First-principles data

PW91 run on SrAl2Si2 in P-3m1, at 3 GPa finished: electronic density of states near the Fermi level (within about 0.2 eV) = 0.133 states/eV per atom
r2SCAN+D3(BJ) run on GaSe in P63/mmc, started as NiAs type finished: computed bandgap energy = 0.00 eV; vs measured: GaSe (layered): band gap 2.05 eV (300 K, direct)
GGA-PBE run on CdZn5O6 in P3m1, trigonal, (0001) in-plane biaxial strain of -0.5% finished: unit-cell edge length a = 3.314 Å, unit-cell edge length c = 16.44 Å, crystal density = 5.684 g/cc, ⟨dNN⟩ = 2.011 Å, distance from cadmium to the closest atom in its first coordination shell = 2.170 Å, maximum distance from Cd to its first-shell neighbors = 2.241 Å
LAK run on Ba2SrIrO6 in Fm-3m, cubic (remark: not the ground state) finished: magnetization M = 0.30 Bohr magnetons per atom
r2SCAN+rVV10 run on B2NP in P-3m1, trigonal finished: mean atomic volume = 10.7 Å³ per atom
GGA-PBE run on NiCu2Al in P2/m, monoclinic, (001) in-plane biaxial strain of +1% (remark: doubtful) finished: ⟨σ∥⟩ (tension positive) = 2.924 GPa
optB88-vdW run on Y2GeSnO7 in Cm, monoclinic, (010) in-plane biaxial strain of -1.5% (remark: doubtful) finished: hole conductivity effective mass (directional harmonic mean) = 2.362 m_0
HSE06@PBE run on WMoSe4, sheet finished: computed minimum direct band gap = 2.004 eV
rev-vdW-DF2 run on Ge2Ga2Te5 in P-3m1, trigonal, (0001) in-plane biaxial strain of -1.2% finished: unit-cell edge length a = 4.072 Å, unit-cell edge length c = 16.81 Å, crystal density = 6.347 g/cc, ⟨dNN⟩ = 2.828 Å, distance from tellurium to the closest atom in its first coordination shell = 2.732 Å, maximum distance from Te to its first-shell neighbors = 3.080 Å
PET-MAD-S 1.6+D3(BJ) (machine-learned potential) run on SiC3 in P-4m2, +1.5% biaxial strain in the (001) plane finished: mean atomic volume = 8.1 Å³ per atom
optB88-vdW run on CaTi2GeO6 in Fm-3m, cubic, at 9 GPa finished: effective mass of electrons = 0.54 m_0
GGA-PBE run on Ruddlesden-Popper Sr3Fe2O6 in I4/mmm, -1.2% biaxial strain in the (110) plane finished: unit-cell edge length a = 3.884 Å, unit-cell edge length c = 19.97 Å, crystal density = 5.188 g/cc, ⟨dNN⟩ = 2.098 Å, distance from oxygen to the closest atom in its first coordination shell = 1.930 Å, maximum distance from O to its first-shell neighbors = 1.963 Å
r²SCAN run on FePt in Pm-3m, cubic (remark: not the ground state) finished: E_form = -0.18 eV/atom; vs measured: FePt (P4/mmm): formation enthalpy -45.9 kJ/mol (give or take 0.02)
PBE+D3(BJ) run on PbZnTe2 in P-6m2, hexagonal, at 1.5 GPa finished: unit-cell edge length a = 4.252 Å, unit-cell edge length c = 17.20 Å, crystal density = 6.506 g/cc, ⟨dNN⟩ = 2.769 Å, distance from tellurium to the closest atom in its first coordination shell = 2.550 Å, maximum distance from Te to its first-shell neighbors = 2.988 Å
PET-OMat-S (machine-learned potential) run on CaCu5-type LaCu5 finished: E_form = -0.16 eV/atom; vs measured: formation enthalpy -75.7 kJ/mol (298 K)
GGA-PBEsol run on Hf2ZrCr2N5 in R3m, rhombohedral, (0001) in-plane biaxial strain of +1% finished: unit-cell edge length a = 3.147 Å, unit-cell edge length c = 36.46 Å, crystal density = 9.910 g/cc, ⟨dNN⟩ = 2.159 Å, distance from zirconium to the closest atom in its first coordination shell = 2.240 Å, maximum distance from Zr to its first-shell neighbors = 2.279 Å